First-principles data

Sr2K2NiO2Se2 in I4/mmm by DFT-r2SCAN (remark: doubtful) -> Hill shear modulus 31.03 GPa, Hill-averaged Young's modulus 77.96 GPa, second-order elastic constant C11 96.60 GPa, second-order elastic constant C12 51.33 GPa, second-order elastic constant C13 24.46 GPa, second-order elastic constant C33 90.99 GPa
aluminum antimonide in P4_2/mnm, under uniaxial strain of -1.5% in the [110] direction by GLLB-SC -> computed band gap Eg 1.4 eV [lab value: unstrained AlSb (F-43m): band gap = 1.58 eV (indirect)]
AuAg2Sn in P4/mmm by HSE12+SOC -> near-Fermi-level density of states (DOS, window half-width ≈ 0.2 eV) 0.249 states/eV per atom, mean magnitude of the group velocity on the Fermi surface 13.11 10⁵ m/s
CrB4 in Immm, -0.8% uniaxial strain along [100] by DFT-PBEsol -> near-Fermi-level density of states (DOS, window half-width ≈ 0.2 eV) 0.092 states/eV per atom, strain energy 0.641 meV/atom, applied uniaxial stress (σ > 0 for tension) -3.728 GPa
BaPbF4 in P4/mmm by DFT-r2SCAN -> mean atomic volume 19 Å³/atom
InFrO2 in I-42d by DFT-PBEsol -> bulk modulus B 49 GPa
rock-salt HfN in Fm-3m, +3.6% shear strain between [110] and [001] by DFT-r2SCAN -> softest optical mode frequency at q = 0 (negative if unstable) 486.4 1/cm, electron-phonon coupling strength λ 0.946, conduction-electron mean free path at room temperature 4.411 nm
wolframite InTaO4 in P2/c by DFT-HSE06 (remark: without LO-TO splitting) -> highest-frequency Γ mode without LO–TO splitting 832 1/cm [lab value: highest zone-centre phonon = 829 cm⁻¹ (powder, Raman scattering)]
Bi4O7 in P-1, -1% isotropic strain within the (001) plane by DFT-r2SCAN -> computed band gap Eg 1.5 eV [lab value: unstrained Bi4O7 (P-1): band gap = 1.89 eV (optical gap quoted from earlier work)]
VKBr6 in F-43m by DFT (LDA) -> E_f -1.3 eV per atom
MgO in I4/m by DFT-PBEsol -> calculated density 2.364 g cm⁻³, mean NN distance 1.931 angstrom, lattice parameter a 8.110 angstrom, c-axis lattice parameter 3.443 angstrom, mean bond length between the Mg site and its 4 nearest neighbours 1.980 angstrom [lab value: MgO (Fm-3m): density = 3.58 g/cm³ (Irtran 5)]
Ba2AsP7 in P1 by DFT-PBEsol (remark: doubtful) -> total (electronic + ionic) dielectric constant 16
Na2K4AsSb in P-6m2 by DFT-PBEsol (remark: doubtful: the gap is so narrow that the bands may be inverted) -> orientationally averaged effective hole mass (harmonic average) 0.600 m0
Al3WTi2 in P-3m1 by WC -> near-Fermi-level density of states (DOS, window half-width ≈ 0.2 eV) 0.362 states/eV per atom
Al3InP3As in P3m1 by DFT (LDA) -> E_f -0.5 eV per atom
lanthanum copper oxysulfide in P4/nmm by DFT-r2SCAN -> E_f -2.3 eV per atom